Simulation summary

We ran WC on the Y_Zr defect in ZrO2 in Ccce, no. 68 (25% Y-doped, under +1.5% (110) epitaxial strain) and found that its calculated largest Eg near the Fermi energy is 4.162 eV and its calculated electronic gap between occupied and empty levels is 0.000 eV. Measurements on undoped ZrO2 (phase not stated) find a band gap of 5.8 eV (indirect).

We ran GGA-PBEsol on Ca4SnPbO8 in P2/m, no. 10 and found that its E_mix (ref. Ca2PbO4 and Ca2SnO4, both Pbam) is 3.420 meV per atom.

When chalcopyrite AgGaSe2 is calculated with GGA-PBE, the cell parameter a is 6.050 angstrom and the unit cell dimension c is 11.30 angstrom. Measurements on it find a = 5.989 Å (powder X-ray diffraction).

We ran GGA-PBEsol on the (0001) hexagonal Y2O3 surface in P-3m1, no. 164 (5.8-Å-thick slab) and found that its valence band maximum below the vacuum level is 6.4 eV.

When W substituting for Zr in Hf2Zr2CN3 in R-3m (1 in 8) is calculated with GGA-PBEsol, the average DOS within approximately ±0.4 eV of the Fermi level is 0.266 states/eV per atom.

When NaSnS2 in R-3m, no. 166 is calculated with GGA-PBEsol, the average DOS within approximately ±0.2 eV of the Fermi level is 0.517 states/eV per atom and the mean Fermi velocity ⟨vF⟩ is 3.628 10⁵ m/s.

We ran LDA on TiZrCN in P4/mmm, no. 123 and found that its average DOS within approximately ±0.2 eV of the Fermi level is 0.334 states/eV per atom and its mean Fermi velocity ⟨vF⟩ is 6.041 10⁵ m/s.

We ran GGA-PBEsol on a two-dimensional structure of In2AlGaSe4 and found that its highest Γ-point phonon frequency of the simulation cell is 370.3 1/cm and its mixing enthalpy ΔH_mix with respect to InGaSe2 and InAlSe2 in the same 2D structure is -2.806 meV per atom.

When the Sn_V defect in Hf2TiVN4 in P2/m, no. 10 (1/4 substitution) is calculated with GGA-PBEsol (remark: doubtful: it includes the strain energy of another functional's geometry), the energy of substitution is 5.6 eV.

When Al3InN2As2 in P3m1, no. 156 is calculated with MACE-MPA-0 (machine-learned potential), the θD from the mean sound velocity is 332.1 K.

When MgAlB4 in Immm, no. 71 is calculated with r²SCAN, the calculated energy gap is 0.0 eV. Measurements on MgAlB4 (phase not stated) find a band gap of 0 eV (a metal, no gap).

When a two-dimensional structure of HfSSe in P3m1, no. 156 (4-layer) is calculated with LDA (remark: doubtful), the conduction band minimum below the vacuum level is 5.4 eV.